HSE06 gives tetragonal HfZrRu$_{2}$Sb$_{2}$ (space group P$\bar{4}$m2) a volume of 21 Å³ per atom.
As measured, Si0.5Ge0.5 (alloy, amorphous) has an optical gap of 1.43 eV (film, hydrogenated a-Si,Ge:H, about 50 at.% Ge, magnetron sputtered, Tauc plot). GFN1-xTB (tight binding) gives wurtzite SiGe (at 3 gigapascals) a calculated bandgap energy of 0.4 eV.
PBEsol gives monoclinic BiAlTe$_{3}$ (space group P2$_{1}$/m) (remark: doubtful) a conduction-band effective mass of 0.46 mₑ.
When unstrained LaAlO3 (R-3c) is measured, the refractive index is 2 (single crystal, at 611 nm). When unstrained LaAlO3 (perovskite, R-3c) is measured, the electronic permittivity is 4.51 (single crystal, FTIR reflectivity with factorized TO-LO fit). PBEsol gives rhombohedral perovskite LaAlO$_{3}$ (-3% equibiaxial strain in (0001)) a frequency of the lowest Γ-point optical mode (negative values denote imaginary frequencies) of -95.05 cm^-1, a direction-averaged optical dielectric constant of 4.837, a mean long-wavelength refractive index of 2.199 and a Δn (n$_{e}$ − n$_{o}$) of -0.006.